Q: What does evGW0 give for BaS₂Sn (P2₁/c) (using the r2SCAN-rVV10 relaxed structure)?
A: The calculated Eg (direct) is 3.07 eV.
In the lab, it shows a band gap of 2.4 eV (monoclinic).

Task: estimate the optB88-vdW result for sodium trihydrogen selenite (NaH₃Se₂O₆) (P2₁/c).
Answer: enthalpy of formation -1.1 eV/atom
As measured, it has a formation enthalpy of -1.1372 eV/atom (single crystal, 298.15 K, solution/reaction calorimetry).

Task: estimate the optB88-vdW result for chalcopyrite copper indium diselenide (I-42d).
Answer: a 5.862 Å and c lattice constant 11.804 Å
Experiment gives it a = 5.782, c = 11.62 Å (tetragonal).

Task: estimate the LDA result for Tl3PS4 (Pnma).
Answer: volume 24 Å3/atom
Experimentally, it has a volume of 26.53 Å³/atom (diffraction).

Q: What does revPBE give for AlB2-type hafnium diboride (P6/mmm)?
A: The bulk modulus K is 242 GPa.
Experimentally, HfB2 (P6/mmm) has a bulk modulus of 222 GPa.

Q: What does r²SCAN give for tantalum trichloride (TaCl₃) (C2/m)?
A: The volume is 24 Å3/atom.
In the lab, TaCl3 (Fd-3m) shows a volume of 41.17 Å³/atom (diffraction).

Q: What does B3LYP give for copper diphosphide (CuP₂) (P2₁/c)?
A: The enthalpy of formation is -0.2 eV/atom.
Experimentally, CuP2 (P21/c) has a formation enthalpy of -121 kJ/mol, or -0.418 eV/atom (298 K).

Q: What does PET-OMAD, Reuss's bound at 300 K, on a structure that the potential relaxed and DFT didn't give for otavite (cadmium carbonate) (R-3c)?
A: The bulk modulus K is 92 GPa.
Experiment gives CdCO3 (R-3c) a bulk modulus of 97 GPa (calcite structure, powder, 300 K, high-pressure energy-dispersive XRD).

Q: What does HSE06+D3 give for Heusler Co₂FeGe (Fm-3m)?
A: The Co spin moment is 1.58 μB and the Fe spin moment is 3.29 μB.
As measured, it has an ordered moment of 2.56 μB (for Fe, 5 K, powder neutron diffraction).

Task: estimate the rVV10 result for iron digermanide (FeGe₂) (I4/mcm).
Answer: Fe spin moment 1.42 μB
Measurements on FeGe2 (I4/mcm) find an ordered moment of 1 μB (for Fe, 4.2 K, approximate).

Q: What does an optimally tuned hybrid with spin-orbit coupling give for Ba₂InSe₅Y (Cmc2₁) (using the r2SCAN-rVV10 relaxed structure)?
A: The calculated band-gap energy is 2.5 eV.
Experimentally, it has a band gap of 2.31 eV (powder, diffuse reflectance).

Q: What does LDA give for CdS₄Tm₂ thiospinel?
A: The enthalpy of formation is -1.7 eV/atom.

Task: estimate the r²SCAN, Reuss's bound at 300 K result for C15 ZrCr2 (Fd-3m).
Answer: bulk modulus K 80 GPa
As measured, it has a bulk modulus of 162 GPa (C15).

Q: What does r²SCAN give for skutterudite iridium triarsenide?
A: The volume is 19 Å3/atom.
Measurements on it find a volume of 18.97 Å³/atom (diffraction).

Task: estimate the MS2 result for potassium ferrite (KFeO₂) (Pbca).
Answer: enthalpy of formation -1.6 eV/atom
Measurements on it find a formation enthalpy of -691 kJ/mol (298 K, thermochemical tables).

Q: What does HSE give for Al₃H₆KO₁₄S₂ (R-3m)?
A: The C33 is 58.3 GPa, the C44 is 36.3 GPa and the C66 is 67.5 GPa.

Task: estimate the r²SCAN result for C15 HfZn2 (Fd-3m).
Answer: enthalpy of formation -0.3 eV/atom

Q: What does r²SCAN+U, Reuss's bound at 300 K give for wüstite (iron(II) oxide)?
A: The bulk modulus K is 137 GPa.
In experiments on it, the bulk modulus is 155 GPa (298 K).

Q: What does PET-OMat, harmonic, on a structure that the potential relaxed and DFT didn't give for zinc-blende GaSb (F-43m) (remark: without LO-TO splitting)?
A: The highest-frequency Γ mode without LO–TO splitting is 212 cm-1.
As measured, GaSb (F-43m) has a highest zone-centre phonon of 226 cm⁻¹ (by Raman scattering, on a bulk sample).

Task: estimate the PBE+D3 result for BaCuB2O5 (C2) (remark: of the electrons alone, at long wavelengths).
Answer: RI 2.01 and birefringence magnitude 0.537

Q: What does GGA-PBE give for bismuth oxyselenide (Bi₂O₂Se) (I4/mmm)?
A: The volume is 19 Å3/atom.
Measurements on it find a volume of 18.49 Å³/atom (diffraction).

Q: What does revPBE+D3 give for EuGeKS₄ (P2₁)?
A: The volume is 25 Å3/atom.
When EuGeKS4 (P21) is measured, the volume is 25.33 Å³/atom (167 K, diffraction).

Task: estimate the HSE06, corrected for spin-orbit coupling result for AgBiP₂Se₆ (R-3).
Answer: calculated Eg (direct) 1.96 eV
In the lab, it shows a smallest direct gap of 1.67 eV (20 K, micro-thermoreflectance).

Q: What does HSEsol give for ZnMn2O4 (I41/amd)?
A: The enthalpy of formation is -1.9 eV/atom.
Experiment gives it a formation enthalpy of -1337 kJ/mol (hetaerolite, 298.15 K).

Task: estimate the evGW0 result for KGaSnSe4 (I222) (on the r2SCAN+rVV10 structure).
Answer: calculated Eg (direct) 3.52 eV
Experiment gives KGaSnSe4 (γ, cubic, Pa-3) a band gap of 2.1 eV.

Task: estimate the DD-RSH-CAM with spin-orbit coupling result for Cs₂Hg₃I₈ (Cm) (using the r2SCAN-rVV10 relaxed structure).
Answer: calculated Eg (direct) 3.33 eV

Task: estimate the r²SCAN result for GdNi (Cmcm).
Answer: net magnetization 3.7 Bohr magnetons per atom
Measurements on it find a saturation moment per atom of 3.7 μB (bulk magnetization).

Task: estimate the rVV10 result for Lu5Si3 (P63/mcm).
Answer: enthalpy of formation -0.6 eV/atom

Task: estimate the MS2 result for SrMn2As2 (P-3m1).
Answer: a 4.242 Å and c lattice constant 7.241 Å
Experiment gives SrMn2As2 (P-3m1) a = 4.306, c = 7.315 Å (X-ray diffraction).

Task: estimate the HSEsol result for beta-NaFeO2-type lithium thiogallate.
Answer: volume 20 Å3/atom
As measured, it has a volume of 19.90 Å³/atom (diffraction).

Q: What does revPBE give for magnetite (iron(II,III) oxide) (Fd-3m)?
A: The a is 8.457 Å.
In the lab, Fe3O4 (Fd-3m) shows a = 8.37 Å (inverse spinel, X-ray diffraction).

Q: What does r²SCAN give for PrLuSe3 (Cmcm)?
A: The a is 4.041 Å, the lattice parameter b is 13.123 Å and the c lattice constant is 9.970 Å.
Experiment gives it a = 4.005, b = 12.996, c = 9.865 Å (single crystal, 193 K, single-crystal X-ray diffraction, on the paper's own axes).